{"compound": "cubic CaF2", "system": "-3% biaxial strain in the (001) plane", "method": "PBE", "harmonic mean of the directional hole effective masses [m_0]": 1.892, "E_strain [meV per atom]": 14.18, "average in-plane normal stress (+ tensile, − compressive) [GPa]": -5.601}
{"compound": "ordered Ge0.5Si0.5C", "space_group": "P-4m2, #115", "method": "GFN1-xTB (tight binding)", "electron band mass [m_0]": 0.38}
{"compound": "ordered InSb0.75P0.25", "space_group": "P-43m, #215", "method": "HSE06", "remark": "doubtful: it includes the strain energy of another functional's geometry", "alloy formation enthalpy from the F-43m parent compounds InP and InSb [meV per atom]": 37.21}
{"compound": "hcp Sc", "space_group": "P63/mmc, #194", "method": "r2SCAN", "density of states within about 0.2 eV of the Fermi energy [states/eV per atom]": 1.931, "Fermi velocity averaged over the Fermi surface [10⁵ m/s]": 2.365, "G_VRH [GPa]": 27.93, "Hill Young's modulus E_H [GPa]": 71.68, "second-order elastic constant C11 [GPa]": 99.04, "second-order elastic constant C12 [GPa]": 43.83, "experiment": "shear modulus 29.1 GPa (CRC handbook value), Young's modulus 79 GPa, C11 99.3 GPa (295 K, measured values compiled by Hearmon), C12 39.7 GPa (single crystal)"}
{"compound": "rock-salt RbBr", "system": "at 3 GPa", "method": "PET-OMAD-S (machine-learned potential)", "average volume per atom [Å³ per atom]": 35, "experiment": "RbBr (Fm-3m) at ambient pressure: volume 40.65 Å³/atom (diffraction)"}
{"compound": "Al2 Cu1 Ir1", "space_group": "P4/mmm, #123", "method": "PBE", "density of states within about 0.2 eV of the Fermi energy [states/eV per atom]": 0.266, "Fermi velocity averaged over the Fermi surface [10⁵ m/s]": 7.027}
{"compound": "cubic BAs", "method": "PBE", "bulk modulus B [GPa]": 132, "experiment": "bulk modulus 148 GPa (cubic)"}
{"compound": "hexagonal diamond Si", "system": "at 4 GPa", "method": "PET-OMat-S (machine-learned potential)", "average volume per atom [Å³ per atom]": 20, "experiment": "Si (Fd-3m) at ambient pressure: volume 20.02 Å³/atom (298 K, diffraction)"}
{"compound": "bcc In", "method": "PBE", "density of states within about 0.4 eV of the Fermi energy [states/eV per atom]": 0.478}
{"compound": "CsCl-type RuSi", "space_group": "Pm-3m", "system": "-0.75% uniaxial strain along [110]", "method": "PBEsol", "average volume per atom [Å³ per atom]": 12}
{"compound": "InW", "space_group": "Pm-3m", "method": "PW91", "density of states within about 0.4 eV of the Fermi energy [states/eV per atom]": 0.955, "enthalpy of mixing ΔH_mix with respect to pure Im-3m tungsten and Im-3m indium [meV per atom]": 946.0}
{"compound": "LiAlGeO4", "space_group": "I-4", "method": "PBEsol", "direction-averaged n(0)": 1.690, "optical birefringence (extraordinary minus ordinary)": 0.029}
{"compound": "Pb2 Si1", "space_group": "Fm-3m, #225", "method": "WC", "theoretical band gap [eV]": 0.0}
{"compound": "Co6 Mo1 Ti1", "space_group": "P-6m2, #187", "method": "r2SCAN", "second-order elastic constant C33 [GPa]": 521.2, "second-order elastic constant C44 [GPa]": 122.5, "Voigt-Reuss-Hill Poisson ratio ν_VRH": 0.276, "polycrystalline longitudinal sound velocity [km s⁻¹]": 6.979, "speed of sound (shear waves, polycrystal) [km s⁻¹]": 3.879, "θ_D from elastic constants [K]": 576.0}
{"compound": "hexagonal La2O3", "space_group": "P-3m1, #164", "method": "PBEsol", "minimum optical phonon frequency ω_min at the Γ point (imaginary modes negative) [cm-1]": 103.9, "orientation-averaged phonon thermal conductivity at 300 K [W/(m·K)]": 4.104, "κ_L (⊥ c, 300 K) [W/(m·K)]": 4.147, "c-axis phonon thermal conductivity κ_ph at T = 300 K [W/(m·K)]": 4.016, "average κ_L at 300 K (isotopically pure) [W/(m·K)]": 4.105}
{"compound": "As2 B1 Ga1", "space_group": "P-4m2, #115", "method": "SCAN", "average volume per atom [Å³ per atom]": 18}
{"compound": "TaPt2Al", "space_group": "P4/mmm", "method": "r2SCAN", "θ_D from elastic constants [K]": 264.8}
{"compound": "Mg1 S1 Se1 Zn1", "space_group": "P3m1, #156", "system": "-1% biaxial strain in the (0001) plane", "method": "PET-OMat-S (machine-learned potential)", "average volume per atom [Å³ per atom]": 23}
{"compound": "tetragonal SrC2", "space_group": "I4/mmm, #139", "method": "GLLB-SC", "theoretical minimum direct band gap [eV]": 4.468}
{"compound": "rutile GeO2", "space_group": "P42/mnm, #136", "system": "started as Pnnm", "method": "LDA", "E − E_rutile [meV per atom]": 0.000}
{"compound": "fluorite-type AuGa2", "method": "PBE", "density of states within about 0.2 eV of the Fermi energy [states/eV per atom]": 0.328, "Fermi velocity averaged over the Fermi surface [10⁵ m/s]": 11.13, "G_VRH [GPa]": 16.23, "Hill Young's modulus E_H [GPa]": 45.17, "second-order elastic constant C11 [GPa]": 83.62, "second-order elastic constant C12 [GPa]": 62.70}
{"compound": "Al1 Ba1 H1 Si1", "space_group": "P3m1, #156", "system": "-0.8% uniaxial strain along [0001]", "method": "PBEsol", "avg. transverse strain ε_T [%]": 0.133}
{"compound": "theta-TaN", "space_group": "P-6m2, #187", "method": "PBE", "density of states within about 0.2 eV of the Fermi energy [states/eV per atom]": 0.032}
{"compound": "rutile RuO2", "system": "+3% biaxial strain in the (001) plane", "method": "PBEsol", "average volume per atom [Å³ per atom]": 11, "experiment": "unstrained RuO2 (P42/mnm): volume 10.46 Å³/atom (diffraction)"}